Computed values

With r²SCAN, we obtain for TlAgTe (space group P-6m2, hexagonal) (remark: without LO-TO splitting) a highest optical phonon frequency at Γ of 143 cm-1.
Calculations on chalcopyrite ZnSnN2 (space group I-42d) (-1% uniaxial strain along [001]) with HSE06 yield a calculated energy band gap of 1.19 eV.
Calculations on Cs2AgAuTe2 (space group P-6m2, hexagonal) (uniaxial [0001] strain of +1%) with r²SCAN yield a strain energy of 0.358 meV atom⁻¹ and a σ_uniaxial (tensile > 0) of 0.307 GPa.
Calculations on MgSc2HfO6 (space group R-3, rhombohedral) with HSE06 yield a calculated energy band gap of 6.47 eV.
With r²SCAN, we obtain for Lu2Mn3NiSi4 (space group C222, orthorhombic) (remark: doubtful; without LO-TO splitting) a highest optical phonon frequency at Γ of 444 cm-1.
With PBEsol, we obtain for LaScS2 (space group R3m, rhombohedral) a stiffness matrix element C33 of 165.6 GPa, a stiffness matrix element C44 of 71.47 GPa, an isotropically averaged Drude plasma energy of 2.783 eV, an ab-plane unscreened plasma frequency of 3.081 eV, a c-axis Drude plasma frequency of 2.064 eV and a direction-averaged ρλ of 30.94 10⁻¹⁶ Ω m².
Calculations on TiSi4C5 (space group I-4, tetragonal) with r²SCAN (remark: without LO-TO splitting) yield a highest optical phonon frequency at Γ of 822 cm-1.
Calculations on Rb2CaMgSb2 (space group P-4m2, tetragonal) with PBEsol (remark: doubtful) yield an orientationally averaged electronic relative permittivity εr,∞ of 7.077, an average lattice thermal conductivity at 300 K of 1.515 W m⁻¹ K⁻¹, a lattice thermal conductivity perpendicular to the c axis at 300 K of 1.786 W m⁻¹ K⁻¹, a c-axis κ_lat at 300 K of 0.971 W m⁻¹ K⁻¹, a mean phonon thermal conductivity κph at 300 K, excluding phonon-isotope scattering of 1.532 W m⁻¹ K⁻¹ and a directionally averaged long-wavelength refractive index of 2.660.
Calculations on V5Cu (space group Cmmm) with HSE06 yield a Debye temperature from elastic constants of 364.6 K.
With HSE06+D3(BJ), we obtain for Hf2PtS5Se (space group P3m1, trigonal) (uniaxial [1-100] strain of +1%) a calculated Eg^dir of 1.912 eV, a strain energy of 1.009 meV atom⁻¹ and a σ_uniaxial (tensile > 0) of 1.601 GPa.
Calculations on Cs2MoO2S2 (space group C2/c, monoclinic) ((001) in-plane biaxial strain of -1.2%) with r²SCAN (remark: without LO-TO splitting) yield a highest optical phonon frequency at Γ of 885 cm-1.
Calculations on SrBa2PbTeSe3 (space group Pm, monoclinic) with optB88-vdW (remark: without LO-TO splitting) yield a highest optical phonon frequency at Γ of 145 cm-1.
Calculations on BaPdZn2 (space group R-3m, rhombohedral) ((0001) in-plane biaxial strain of +2.4%) with PET-OMAD-S (machine-learned potential) yield a strain energy of 12.53 meV atom⁻¹ and a mean in-plane stress (negative in compression) of 3.351 GPa.
Calculations on Ge3Si5 (space group P-4m2, tetragonal) ((110) in-plane biaxial strain of +1.2%) with r²SCAN yield a strain energy of 3.009 meV atom⁻¹ and a mean in-plane stress (negative in compression) of 1.958 GPa.
With EAM (force field), we obtain for TaW4 (space group I4/m, tetragonal) a frequency of the lowest Γ-point optical mode (negative values denote imaginary frequencies) of 133.9 cm-1.
As measured, AgAlS2 (chalcopyrite, I-42d) has a refractive index of 2.3. Calculations on AgAlS2 (space group P63/mmc, hexagonal) with r²SCAN+D4 yield a frequency of the lowest Γ-point optical mode (negative values denote imaginary frequencies) of 13.01 cm-1, an orientationally averaged electronic relative permittivity εr,∞ of 6.407, a directionally averaged long-wavelength refractive index of 2.531 and a linear birefringence (e-ray index minus o-ray index) of 0.245.
Experiment gives Ba2PbO4 (I4/mmm) a volume of 17.44 Å³/atom (diffraction). Calculations on Ba2PbO4 (space group Pbam, orthorhombic) with PBEsol yield an atomic volume of 17.5 Å^3/atom.
Calculations on IrRh (space group R-3m, rhombohedral) with PBEsol yield a bulk modulus of 345 GPa.
Calculations on InCdBiCl6 (space group P312) with PBEsol yield a ΔEf of -1.03 eV per atom.
Calculations on NbMoCN (space group R3m, rhombohedral) (using the NbZrCN cell parameters) with PET-OMat-S (machine-learned potential) (remark: without LO-TO splitting) yield a highest optical phonon frequency at Γ of 605 cm-1.
With r²SCAN, we obtain for Co5Al2 (space group R-3m, rhombohedral) (remark: doubtful) an atomic volume of 11.5 Å^3/atom.
With PET-MAD-S 1.6 (machine-learned potential), we obtain for IrCu8 (space group I4/mmm, tetragonal) (uniaxial [110] strain of -0.75%) an atomic volume of 11.8 Å^3/atom.
Calculations on InAl3N2Sb2 (space group R3m, rhombohedral) with HSE06 yield a calculated energy band gap of 0.00 eV.
Calculations on Zr3Mn2Pd (space group P4/mmm, tetragonal) with PBEsol yield a frequency of the lowest Γ-point optical mode (negative values denote imaginary frequencies) of 59.10 cm-1.
With HSE06+D3(BJ), we obtain for ZrTiTe4Br4 (space group C2) a me* of 0.24 m0.
With r²SCAN+rVV10, we obtain for MgIn3O (space group Pm-3m, cubic) a ΔEf of -0.24 eV per atom.
Calculations on Ag10PtAu (space group Fmmm) (+1.5% biaxial strain in the (100) plane) with EAM (force field) yield a frequency of the lowest Γ-point optical mode (negative values denote imaginary frequencies) of 43.28 cm-1.
With r²SCAN+rVV10, we obtain for TiPtS2Te2 (space group P3m1, trigonal) an electronic DOS in a window of about ±0.2 eV centered on the Fermi energy of 0.530 states/eV per atom, a spin polarization around the Fermi energy of 54.07 % and a maximum local spin moment of 0.223 μ_B.
Calculations on Sc2CuAuC (space group P4/mmm) (at 4 GPa) with r²SCAN yield an electronic DOS in a window of about ±0.2 eV centered on the Fermi energy of 0.491 states/eV per atom.
In experiments on CdO (rocksalt, Fm-3m), the highest zone-centre phonon is 262 cm⁻¹ (infrared measurements). Calculations on zinc blende CdO with PBEsol (remark: without LO-TO splitting) yield a highest optical phonon frequency at Γ of 334 cm-1.
With LDA, we obtain for Rb2InBiI6 (space group R3, rhombohedral) (pressurized to 2 GPa) a calculated energy band gap of 0.79 eV.
With r²SCAN, we obtain for ZnAlBO4 (space group I-4, tetragonal) (pressurized to 12 GPa) a frequency of the lowest Γ-point optical mode (negative values denote imaginary frequencies) of 200.9 cm-1, an orientationally averaged electronic relative permittivity εr,∞ of 2.972, a directionally averaged long-wavelength refractive index of 1.724 and a linear birefringence (e-ray index minus o-ray index) of -0.003.